Calculated properties

Compound	Symmetry	System	Functional	Remark	Result	experiment
Na2YAuI5Br	P1	-	PET-OMat-S (machine-learned potential)	-	lowest Γ-point phonon frequency excluding acoustic modes (imaginary reported as negative) 23.72 cm⁻¹	-
In4NSbPAs	Cm	-0.75% uniaxial strain along [010]	PET-OMat-S+D3(BJ) (machine-learned potential)	-	lowest Γ-point phonon frequency excluding acoustic modes (imaginary reported as negative) 35.02 cm⁻¹	-
Zn4AsPN6	Cm	-	r2SCAN meta-GGA	-	lowest Γ-point phonon frequency excluding acoustic modes (imaginary reported as negative) 126.9 cm⁻¹; direction-averaged optical dielectric constant 5.354; isotropically averaged refractive index n(λ → ∞) 2.314	-
TiGe2O6	P-31m	with the lattice vectors of TiSn2O6	r2SCAN meta-GGA	-	lowest Γ-point phonon frequency excluding acoustic modes (imaginary reported as negative) -287.2 cm⁻¹; direction-averaged optical dielectric constant 6.295; isotropically averaged refractive index n(λ → ∞) 2.509; ne − no 0.035	-
ScPdSn	P6_3mc	-	PET-MAD-S 1.6 (machine-learned potential)	-	lowest Γ-point phonon frequency excluding acoustic modes (imaginary reported as negative) 77.64 cm⁻¹	-
ordered Mg0.2Zn0.8Se	I-4m2	-	DFT (PBEsol)	-	lowest Γ-point phonon frequency excluding acoustic modes (imaginary reported as negative) 45.78 cm⁻¹; direction-averaged optical dielectric constant 6.793; isotropically averaged refractive index n(λ → ∞) 2.606; ne − no -0.032	-
CuPF6	Fm-3m	-	vdW-DF3-opt1	-	lowest Γ-point phonon frequency excluding acoustic modes (imaginary reported as negative) -71.28 cm⁻¹	-
Sc3Mn2Zn	P4/mmm	-	r2SCAN meta-GGA	doubtful	lowest Γ-point phonon frequency excluding acoustic modes (imaginary reported as negative) 102.0 cm⁻¹	-
CaNiSi2	R-3m	-	r2SCAN meta-GGA	-	lowest Γ-point phonon frequency excluding acoustic modes (imaginary reported as negative) 134.8 cm⁻¹; 300 K lattice-scattering resistivity in the basal plane 11.43 uOhm cm; c-axis electron-phonon resistivity at 300 K 24.39 uOhm cm; electron-phonon coupling parameter 0.292; mean free path of electrons at 300 K 11.80 nm	-
Ta2Co3Cu	R-3m	-	DFT (PBEsol)	-	lowest Γ-point phonon frequency excluding acoustic modes (imaginary reported as negative) -83.51 cm⁻¹	-
BaGeAs2O8	C2/m	under biaxial strain of -0.5% in the (001) plane	r2SCAN meta-GGA	-	lowest Γ-point phonon frequency excluding acoustic modes (imaginary reported as negative) 68.28 cm⁻¹	-
CsMgBeCl5	P1	-	DFT (PBEsol)	-	lowest Γ-point phonon frequency excluding acoustic modes (imaginary reported as negative) 33.32 cm⁻¹	-
Li2HgSiS3Te	Cm	-	HSE06 hybrid DFT	-	lowest Γ-point phonon frequency excluding acoustic modes (imaginary reported as negative) 35.45 cm⁻¹	-
Ruddlesden-Popper strontium orthotitanate	I4/mmm	[100], [001] shear strain component = +4.5%	r2SCAN meta-GGA	-	lowest Γ-point phonon frequency excluding acoustic modes (imaginary reported as negative) 116.5 cm⁻¹; direction-averaged optical dielectric constant 4.558; isotropically averaged refractive index n(λ → ∞) 2.135	unstrained Sr2TiO4 (I4/mmm): electronic permittivity 4.5 (powder, infrared reflectivity fit)
PtSBr2	P2_1/m	under biaxial strain of +2% in the (100) plane	vdW-DF-C09	-	lowest Γ-point phonon frequency excluding acoustic modes (imaginary reported as negative) 55.45 cm⁻¹	-
GaAuBi2	R3m	at 3 GPa	PET-MAD-S 1.6 (machine-learned potential)	-	lowest Γ-point phonon frequency excluding acoustic modes (imaginary reported as negative) 26.07 cm⁻¹	-
Cd2Al	Cmmm	-	vdW-DF-C09	-	lowest Γ-point phonon frequency excluding acoustic modes (imaginary reported as negative) 65.97 cm⁻¹	-
Ta2CrIr	P4/mmm	at 4 GPa	r2SCAN meta-GGA	-	lowest Γ-point phonon frequency excluding acoustic modes (imaginary reported as negative) 112.8 cm⁻¹	-
ScNbO4 (scandium niobate)	C2/m	-	PET-OMat-S+D3(BJ) (machine-learned potential)	-	lowest Γ-point phonon frequency excluding acoustic modes (imaginary reported as negative) 84.18 cm⁻¹; lattice thermal conductivity (κxx + κyy + κzz)/3 at 300 K 7.695 W m⁻¹ K⁻¹; Tr(κL)/3 at 300 K with zero isotopic mass variance 7.699 W m⁻¹ K⁻¹	-
Ti4HfC4	I4/m	-	DFT (PBEsol)	-	lowest Γ-point phonon frequency excluding acoustic modes (imaginary reported as negative) 147.3 cm⁻¹	-
ordered In0.5Ga0.5Se0.75Te0.25	Cm	under biaxial strain of +2% in the (100) plane, other dimensions fixed	r2SCAN+D3(BJ)	-	lowest Γ-point phonon frequency excluding acoustic modes (imaginary reported as negative) 43.90 cm⁻¹	-
ordered Ta0.5Nb0.5Al3	P4/mmm	-	HSE06 hybrid DFT	-	lowest Γ-point phonon frequency excluding acoustic modes (imaginary reported as negative) -199.8 cm⁻¹	-
TiCu3	Pmmn	-1% uniaxial strain along [100]	r2SCAN meta-GGA	-	lowest Γ-point phonon frequency excluding acoustic modes (imaginary reported as negative) 117.5 cm⁻¹	-
KCdAs	P4/nmm	-	DFT (PBEsol)	-	lowest Γ-point phonon frequency excluding acoustic modes (imaginary reported as negative) 63.59 cm⁻¹; lattice thermal conductivity (κxx + κyy + κzz)/3 at 300 K 1.801 W m⁻¹ K⁻¹; in-plane (⊥ c) lattice thermal conductivity at 300 K 2.203 W m⁻¹ K⁻¹; lattice thermal conductivity κL along c at 300 K 0.998 W m⁻¹ K⁻¹; Tr(κL)/3 at 300 K with zero isotopic mass variance 1.811 W m⁻¹ K⁻¹	-
alpha-Al4SiC4	-	under biaxial strain of -0.75% in the (0001) plane	HSE06 hybrid DFT	-	lowest Γ-point phonon frequency excluding acoustic modes (imaginary reported as negative) 84.48 cm⁻¹	-
V3Nb	P4/mmm	-	SevenNet-l3i5 (machine-learned potential)	-	lowest Γ-point phonon frequency excluding acoustic modes (imaginary reported as negative) 118.4 cm⁻¹	-
Nb2VZn	P4/mmm	-	PET-OMat-S (machine-learned potential)	-	lowest Γ-point phonon frequency excluding acoustic modes (imaginary reported as negative) 125.2 cm⁻¹	-
NaCu3Se2	P-3m1	-	DFT-LDA	doubtful: it relaxed to a cell whose proportions differ from the given one's by over 8%	lowest Γ-point phonon frequency excluding acoustic modes (imaginary reported as negative) -34.39 cm⁻¹	-
CuAg2Al	I4/mmm	-	PET-MAD-S 1.6 (machine-learned potential)	-	lowest Γ-point phonon frequency excluding acoustic modes (imaginary reported as negative) 84.57 cm⁻¹	-
In5Ga2P5As2	R3m	under biaxial strain of -0.75% in the (0001) plane	PET-MAD-S 1.6 (machine-learned potential)	-	lowest Γ-point phonon frequency excluding acoustic modes (imaginary reported as negative) 30.21 cm⁻¹	-
W2GeP	P4mm	-	SOGGA11	-	lowest Γ-point phonon frequency excluding acoustic modes (imaginary reported as negative) 117.4 cm⁻¹	-
CsAgHfF6	P312	-	DFT (PBEsol)	-	lowest Γ-point phonon frequency excluding acoustic modes (imaginary reported as negative) 28.44 cm⁻¹; direction-averaged optical dielectric constant 2.125; isotropically averaged refractive index n(λ → ∞) 1.458; ne − no -0.059	-